Task: estimate the DFT-PBEsol result for tetragonal GaAlCdS₄ [I-4].
Answer: lattice parameter along the a axis 5.532 Å, cell length c 10.16 Å, crystallographic density Dx 3.604 g/cm³ and nearest-neighbor distance averaged over all atoms 2.308 Å

Task: estimate the DFT-r2SCAN result for CaCo2O4 [Pnma] (+0.5% uniaxial strain along [100]).
Answer: lattice parameter along the a axis 8.824 Å, lattice constant b 2.904 Å, cell length c 10.25 Å, crystallographic density Dx 5.615 g/cm³, nearest-neighbor distance averaged over all atoms 1.971 Å and minimum first-shell coordination distance d_min of Ca 2.324 Å
When CaCo2O4 (Pnma) is measured, a = 8.789, b = 2.901, c = 10.282 Å (powder X-ray diffraction, on the paper's own axes).